| Crystal | Symmetry | System | Functional | Result | observed |
|---|---|---|---|---|---|
| hexagonal zinc(II) sulfide | - | initially wurtzite | PET-OMAD-S (machine-learned potential) | isotropic shear modulus μ (Hill approximation) 35.04 GPa; VRH Young's modulus 91.02 GPa; energy difference ΔE with respect to the zincblende phase 2.23 meV per atom; Poisson's ratio (Voigt–Reuss–Hill average) 0.299; v$_L$ (polycrystal) 5.387 km s⁻¹; transverse acoustic velocity v$_T$ in polycrystalline form 2.886 km s⁻¹ | shear modulus = 33.3 GPa (single crystal), Young's modulus = 87.3 GPa (single crystal), Poisson's ratio = 0.31 (single crystal); ZnS (sphalerite, F-43m): longitudinal speed of sound = 5.31 km/s (mean value for mineral), transverse speed of sound = 2.56 km/s (mean value for mineral) |
| Al$_3$P$_2$As | P3m1 | - | PET-OMat-S (machine-learned potential) | isotropic shear modulus μ (Hill approximation) 44.13 GPa; VRH Young's modulus 111.1 GPa; C$_{11}$ 143.6 GPa; C$_{12}$ 47.72 GPa; C$_{13}$ 38.39 GPa; C$_{33}$ 153.5 GPa | - |